{"compound": "Ba1 Ge3 O4", "space_group": "P-62c, no. 190", "method": "HSE06 hybrid DFT", "theoretical lowest direct bandgap [eV]": 3.09, "theoretical band-gap energy (incl. SOC) [eV]": 3.08, "ρ_calc [g/cm^3]": 5.11, "energy relative to competing phases [meV atom⁻¹]": 137}
{"compound": "F5 Mg2 Na1", "space_group": "Cmcm, no. 63", "method": "HSE06 hybrid DFT", "theoretical lowest direct bandgap [eV]": 8.62}
{"compound": "Ho2O3", "space_group": "Ia-3", "method": "HSE06 hybrid DFT", "remark": "4f levels left out", "theoretical lowest direct bandgap [eV]": 5.59, "expt.": "band gap 5.3 eV"}
{"compound": "KLaI4", "space_group": "P2/m", "method": "HSE06 hybrid DFT", "theoretical lowest direct bandgap [eV]": 3.59, "theoretical band-gap energy (incl. SOC) [eV]": 3.30}
{"compound": "LuInO3", "space_group": "P63cm", "method": "HSE06 hybrid DFT", "theoretical lowest direct bandgap [eV]": 3.56, "theoretical band-gap energy (incl. SOC) [eV]": 3.33}
{"compound": "As4 Ga4 Hg1 Se1", "space_group": "R3m, no. 160", "method": "HSE06 hybrid DFT", "theoretical lowest direct bandgap [eV]": 0.87, "ρ_calc [g/cm^3]": 5.93, "energy relative to competing phases [meV atom⁻¹]": 7}
{"compound": "Cs4Sb2O5", "space_group": "Cm", "method": "HSE06 hybrid DFT", "theoretical lowest direct bandgap [eV]": 3.80}
{"compound": "NdHBr2", "space_group": "P63/mmc", "method": "HSE06 hybrid DFT", "remark": "4f levels left out", "theoretical lowest direct bandgap [eV]": 4.63}
{"compound": "SiTeS", "space_group": "Ima2", "method": "HSE06+D3", "theoretical lowest direct bandgap [eV]": 1.59, "ρ_calc [g/cm^3]": 3.69, "energy relative to competing phases [meV atom⁻¹]": 66}
{"compound": "Ag1 Al1 Cd2 Te4", "space_group": "I-42m, no. 121", "method": "HSE06+D3", "theoretical lowest direct bandgap [eV]": 1.97, "ρ_calc [g/cm^3]": 5.77, "energy relative to competing phases [meV atom⁻¹]": 2}
{"compound": "Ca1 O3 Se1", "space_group": "P21/c, no. 14", "method": "HSE06 hybrid DFT", "theoretical lowest direct bandgap [eV]": 6.07, "theoretical band-gap energy (incl. SOC) [eV]": 5.82}
{"compound": "Sb1 Sc1 Te1", "space_group": "Pnma, no. 62", "method": "HSE06 hybrid DFT", "theoretical lowest direct bandgap [eV]": 0.77}
{"compound": "Nd2O3", "space_group": "P-3m1", "method": "HSE06 hybrid DFT", "remark": "4f levels left out", "theoretical lowest direct bandgap [eV]": 5.67, "expt.": "Nd2O3 (Ia-3): optical gap 4.8 eV (give or take 0.1, at an unstated temperature, by spectroscopic ellipsometry, on an epitaxial film)"}
{"compound": "Cu2 Hg1 Se1 Si1 Te3", "space_group": "Cm, no. 8", "method": "HSE06 hybrid DFT", "theoretical lowest direct bandgap [eV]": 0.82, "ρ_calc [g/cm^3]": 6.33, "energy relative to competing phases [meV atom⁻¹]": 15}
{"compound": "Be3 Hg1 Te4", "space_group": "P-43m, no. 215", "method": "HSE06 hybrid DFT", "theoretical lowest direct bandgap [eV]": 1.72}
{"compound": "Al1 Ca2 O6 Ta1", "space_group": "P21/c, no. 14", "method": "r²SCANh", "theoretical lowest direct bandgap [eV]": 5.76, "theoretical band-gap energy (incl. SOC) [eV]": 5.59, "ρ_calc [g/cm^3]": 5.80, "energy relative to competing phases [meV atom⁻¹]": -30}